Calculated properties

GeSb2Te4 [R-3m], +2.4% biaxial strain in the (0001) plane | PET-OMat-S (machine-learned potential) | atomic volume 30.4 Å³/atom
GdMn₂AlAs [I4mm] | SevenNet-0 (machine-learned potential) | minimum optical phonon frequency ω_min at the Γ point (imaginary modes negative) 105.7 cm^-1
312 MAX phase Ti₃C₂Ge | DFT (PBEsol) (remark: without LO-TO splitting) | ω_max(Γ) 679 cm^-1; vs measured: highest zone-centre phonon 664 cm⁻¹ (highest Raman-active mode, A1g, Raman spectroscopy)
Ti2Ni [I4/mcm] | DFT-LDA | atomic volume 13.9 Å³/atom; vs measured: Ti2Ni (Fd-3m): volume 15.11 Å³/atom (diffraction)
AuGa₃ [Amm2], +4.5% biaxial strain in the (001) plane, other dimensions held | r2SCAN meta-GGA | N(E) within ~0.2 eV of EF 0.377 states/eV per atom
ordered AlP₀.₅Sb₀.₅ [R3m], +1% biaxial strain in the (0001) plane, other dimensions held | MACE-MPA-0 (machine-learned potential) | strain-induced change in total energy 2.404 meV atom⁻¹ | average in-plane stress (tensile positive) 1.525 GPa
Ta₂Ir [I4/mcm] | PET-OMat-S (machine-learned potential) | elastic constant C44 65.21 GPa | ν (Hill average) 0.363 | vL (polycrystal) 4.344 km/s | polycrystalline shear wave velocity 2.012 km/s | Debye temperature from elastic constants 259.1 K
cubic lanthanum titanium trioxide [Pm3̄m], -1.2% biaxial strain in the (001) plane | WC | N(E) within ~0.2 eV of EF 0.384 states/eV per atom | strain-induced change in total energy 4.095 meV atom⁻¹ | average in-plane stress (tensile positive) -4.892 GPa
NaBi₂NbO₆ [P4mm] | DFT (PBE) | unit-cell parameter a 3.965 Å | unit-cell edge length c 9.583 Å | volumetric mass density 6.943 g cm⁻³ | average nearest-neighbour interatomic distance 2.162 Å
WSTe [Pm] | rev-vdW-DF2 | atomic volume 21.9 Å³/atom
hcp copper, -2.4% biaxial strain in the (11-20) plane | DFT (PBE) | N(E) within ~0.2 eV of EF 0.316 states/eV per atom | Fermi-surface average of vF 9.654 10⁵ m/s | average in-plane stress (tensile positive) -5.258 GPa
Ti₄VC₅ [R3̄m] | PET-OMAD-S (machine-learned potential) | atomic volume 9.6 Å³/atom
MgAl₂ [Fd3̄m] | DFT (PBE) | minimum optical phonon frequency ω_min at the Γ point (imaginary modes negative) 111.9 cm^-1
ordered TaGa₀.₅Al₀.₅ [Pmmm], -0.75% biaxial strain in the (001) plane | DFT (PBEsol) | atomic volume 16.1 Å³/atom
LaLuAl₂O₆ [P4/mmm] | DFT (PBE) | unit-cell parameter a 3.741 Å | unit-cell edge length c 7.478 Å | volumetric mass density 7.359 g cm⁻³ | average nearest-neighbour interatomic distance 2.010 Å | minimum distance from Lu to its nearest neighbors 2.594 Å | maximum first-shell bond length around lutetium 2.645 Å
LaCoO₃ (lanthanum cobaltate) [Imma], spins ferromagnetic | PBE+U | DOS at the Fermi level 0.235 states/eV per atom | spin polarisation in the vicinity of the Fermi level 3.52 % | highest spin magnetic moment among all atomic sites 3.087 μ_B